DFT results

When tetragonal Ba3Ni4Si16 (I4/mmm) is calculated with GGA-PBE, the formation energy is -0.26 eV per atom.
We ran GGA-PBE on hexagonal scandium(III) nitride (P63/mmc) and found that its energy relative to the rocksalt structure is 335.4 meV/atom.
When CSi3 (P-4m2) is calculated with PET-OMAD-S (machine-learned potential) (remark: without LO-TO splitting), the highest zone-center phonon is 649 cm⁻¹.
We ran GGA-PBEsol on PdAg2Sn (Fm-3m) and found that its density is 10.56 g/cm³, its mean distance to the nearest neighbour is 2.823 Å, its lattice constant a is 6.520 Å and its mean distance from the Ag site to its 8 nearest neighbours is 2.823 Å.
We ran GGA-PBEsol on tetragonal Ti2HgN2 (P4mm) (10 GPa) and found that its change in volume is -8.472 %.
When monoclinic ordered PtReSe3.5Te0.5 (Pm) is calculated with PBE+D3(BJ), the formation energy is 0.00 eV per atom.
When KInTe2 (I4/mcm) is calculated with GGA-PBE, the formation energy is -0.80 eV per atom.
We ran PBEsol0 on Ta3VO10 (Amm2) and found that its computed band gap is 3.91 eV.
We ran r²SCAN on rhombohedral V3MoO6 (R3) (lattice fixed to that of Nb3MoO6) (remark: doubtful) and found that its density of states within about 0.2 eV of the Fermi level is 0.446 states/eV per atom, its spin polarisation near the Fermi level is 85.13 % and its largest spin moment on one atom is 2.001 μB.
We ran PET-OMat-S (machine-learned potential) on tetragonal HfNbN2 (P4/mmm) (ε_[100] = +1%, uniaxial) and found that its volume is 11.4 Å³ per atom.
When Ga4PAsSb2 (Cm) (-0.8% biaxial strain in the (001) plane) is calculated with SevenNet-0 (machine-learned potential), the volume is 25.5 Å³ per atom.
We ran DFT-LDA on monoclinic Mn3WP2As2 (Pm) (under biaxial strain of +3.6% in the (001) plane) and found that its density of states within about 0.2 eV of the Fermi level is 0.619 states/eV per atom, its spin polarisation near the Fermi level is -18.00 % and its largest spin moment on one atom is 2.001 μB.
When hexagonal LaPd5 (P6/mmm) is calculated with r²SCAN, the volume is 18.5 Å³ per atom. Measurements on it find a volume of 17.97 Å³/atom (diffraction).
We ran GFN1-xTB (tight binding) on cubic dititanium carbide and found that its volume is 12.7 Å³ per atom.
We ran GGA-PBE on orthorhombic HfGe2NbO8 (C222) (ε_[010] = -1.2%, uniaxial) and found that its density of states within about 0.4 eV of the Fermi level is 0.245 states/eV per atom, its energy relative to the unstrained cell is 0.746 meV/atom and its uniaxial stress, positive in tension is -1.313 GPa.
We ran PET-OMAD-S (machine-learned potential) on orthorhombic K2Zn3P2I2 (Ima2) (remark: doubtful; without LO-TO splitting) and found that its highest zone-center phonon is 426 cm⁻¹.
When rhombohedral Na3Au3Sb2 (R-3m) is calculated with GGA-PBE, the formation energy is -0.37 eV per atom.
We ran DFT-LDA on rhombohedral Bi5Sb3 (R3m) (1.5 GPa) and found that its volume is 31.1 Å³ per atom.
We ran GGA-PBE on layered LiNiO2 (R-3m) (-0.75% biaxial strain in the (0001) plane) and found that its mean Fermi velocity is 1.585 10⁵ m/s, its spin polarisation near the Fermi level is 99.97 %, its largest spin moment on one atom is 0.766 μB, its energy relative to the unstrained cell is 1.084 meV/atom and its mean in-plane stress, positive in tension is -2.342 GPa.
When monoclinic ordered Ge1.5Si1.5N4 (C2) (ε_[001] = -1.5%, uniaxial) is calculated with HSE06@PBE, the computed band gap is 4.31 eV.
When CdO (Fm-3m) (on the lattice of CaO) is calculated with PET-MAD-S 1.6 (machine-learned potential), the longitudinal speed of sound in a polycrystal is 4.703 km/s, the transverse speed of sound in a polycrystal is 2.396 km/s and the elastic Debye temperature is 333.2 K. Measurements on unstrained CdO (NaCl structure, Fm-3m) find a Debye temperature of 255 K (diffraction, divalent-ion scattering factors, X-ray Debye-Waller factors).
We ran HSE06@PBE on monoclinic NaAu3S2 (C2/m) and found that its computed smallest direct gap is 2.035 eV.
When monoclinic Ga4Al4N7As (Pm) (ε_[100] = +1.6%, uniaxial) is calculated with PET-OMat-S (machine-learned potential), the volume is 12.5 Å³ per atom.
When tetragonal Pb3In2O5F2 (I4/mmm) is calculated with GGA-PBEsol, the volume is 15.6 Å³ per atom.
We ran HSE06@PBE on InGa3Se3S (P3m1) (at 2 GPa) and found that its computed band gap is 1.43 eV.
We ran GGA-PBEsol on orthorhombic VWO4 (Cmmm) (lattice fixed to that of NbWO4) and found that its density of states within about 0.2 eV of the Fermi level is 0.572 states/eV per atom and its spin polarisation near the Fermi level is 19.38 %.
When cubic double perovskite barium yttrium niobate (under biaxial strain of -0.75% in the (001) plane) is calculated with GGA-PBE (remark: doubtful), the hole mass (harmonic mean over directions) is 1.390 m_e.
When tetragonal Fe6CoPt5 (P4/mmm) is calculated with MACE-MPA-0 (machine-learned potential), the elastic constant C44 is 112.7 GPa.
We ran DFT-LDA on rhombohedral PbGeBiAs (R3m) (under biaxial strain of -1.5% in the (10-10) plane) and found that its density of states within about 0.2 eV of the Fermi level is 0.319 states/eV per atom, its mean Fermi velocity is 10.63 10⁵ m/s, its energy relative to the unstrained cell is 4.272 meV/atom and its mean in-plane stress, positive in tension is -1.802 GPa.
We ran GFN1-xTB (tight binding) on CuAu-ordered GaAlAs2 (P-4m2) (-1% biaxial strain in the (001) plane) and found that its energy relative to the unstrained cell is 1.218 meV/atom and its mean in-plane stress, positive in tension is -0.870 GPa.
When orthorhombic ordered Sn0.5Ge0.5S (Pmn21) is calculated with DFT-LDA, the electron effective mass is 0.20 electron masses.
We ran PBE+D3(BJ) on trigonal ZnAl2SnO6 (P-3m1) and found that its formation energy is -2.16 eV per atom.